DFT results

## TaAsP in P2/m, No. 10, superlattice period 1 + 1
GGA-PBEsol results
calculated band gap: 0.0 eV

## yttrium monochloride, ultrathin sheet, bilayer, parallel stacking, Cl over Y
PBE+D3(BJ) results
binding energy of the two layers: 0.232 J/m²

## tungsten ditelluride, ultrathin sheet, 2L, θ = 0°, Te-over-hollow registry
TPSS results
remark: doubtful
electron affinity: 3.6 eV

## PtSeTe in P3m1
PET-MAD-S 1.6 (machine-learned potential) results
remark: doubtful: it relaxed to a cell whose proportions differ from the given one's by over 8%
formation energy: -0.4 eV/atom

## Na4SiGeO6 in Cm, No. 8, superlattice period 1 + 1
PBE+D3 results
formation energy: -2.2 eV/atom

## cesium hexabromotungstate(IV) in Fm-3m, No. 225
GGA-PBEsol results
density: 5.251 g/cm³
mean distance to the nearest neighbour: 2.788 Å
lattice constant a: 10.55 Å
mean distance from Br to its nearest neighbour: 2.518 Å
experiment: a = 10.733 Å (diffraction)

## intermetallic YFeCuNi3 in P-6m2, No. 187
GGA-PBEsol results
calculated band gap: 0.0 eV

## cesium rubidium gold telluride (CsRbAu2Te2) in Pmm2, No. 25, superlattice period 1 + 1
r²SCAN results
remark: doubtful: it includes the strain energy of another functional's geometry
formation energy: -0.8 eV/atom

## cobalt nickel aluminum silicide (CoNi3Al4Si4) in P21/m, No. 11, superlattice period 4 + 4
DFT-LDA results
density of states within about 0.4 eV of the Fermi level: 0.354 states/eV per atom

## Mg3O2S in P-3m1
GGA-PBEsol results
volume: 12 Å³/atom

## ZrTe2, sheet
r²SCAN results
work function: 4.9 eV

## hafnium molybdenum tungsten nitride (Hf2MoWN4) in P-6m2, No. 187, superlattice period 2 + 2
GGA-PBE results
volume: 11 Å³/atom

## Ga2TeSe, ultrathin sheet, bilayer, 180° twist, Te above a hollow site
r2SCAN+rVV10 results
remark: doubtful
electron affinity: 4.5 eV

## SrSe2 in I4/mmm
r²SCAN results
formation energy: -1.5 eV/atom

## SnSSe, sheet, two layers, turned 180°, Se over Sn
HSEsol results
calculated band gap: 1.3 eV

## Nb3TaC2N2 in Pmm2, No. 25, superlattice period 2 + 2
GGA-PBE results
mean distance from C to its 6 nearest neighbours: 2.231 Å